[GAM] OsRbBr₆ (space group #166), 1 GPa: atomic volume = 35.1 Å3/atom
[DFT-LDA] AuAsF₆ (space group #225): atomic volume = 17.0 Å3/atom
[r2SCAN+rVV10] C₄Cl₃CoO₄Ge (space group #146): atomic volume = 18.7 Å3/atom
[PET-OMat-S (machine-learned potential)] SnCd₄Se₅ (space group #139), under uniaxial strain of -0.75% in the [110] direction: atomic volume = 24.4 Å3/atom
[HSE12s+SOC] tetragonal IrTi, under uniaxial strain of -2.4% in the [001] direction: atomic volume = 14.5 Å3/atom; vs expt.: unstrained IrTi (P4/mmm): volume = 15.21 Å³/atom (diffraction)
[r2SCAN meta-GGA] HfBaSe₃ (space group #140): atomic volume = 27.8 Å3/atom
[HISS] Al₂Hg₄Y₃ (space group #12): atomic volume = 23.0 Å3/atom
[N12] BiInCuCo₃ (space group #156): atomic volume = 14.0 Å3/atom
[HSE06 hybrid DFT] WPtNi2Al4 (space group R3m), +2.25% uniaxial strain along [11-20]: atomic volume = 13.4 Å3/atom
[r2SCAN meta-GGA] Sr2SnBi2 (space group Immm): atomic volume = 34.8 Å3/atom
[rev-vdW-DF2] PtTiHfS₆ (space group #156): atomic volume = 19.9 Å3/atom
[SOGGA] TiMoAs2 (space group Pmc21), +2% uniaxial strain along [001]: atomic volume = 16.1 Å3/atom
[HSE06 hybrid DFT] ZnLu₂Si (space group #123): atomic volume = 20.5 Å3/atom
[HSE06 hybrid DFT] PdBa₂S (space group #227): atomic volume = 34.1 Å3/atom
[DFT (PBEsol)] GeCoSi (space group Pnma): atomic volume = 13.3 Å3/atom
[vdW-DF3-opt2] FeRhSr₂Si₂ (space group #115): atomic volume = 22.9 Å3/atom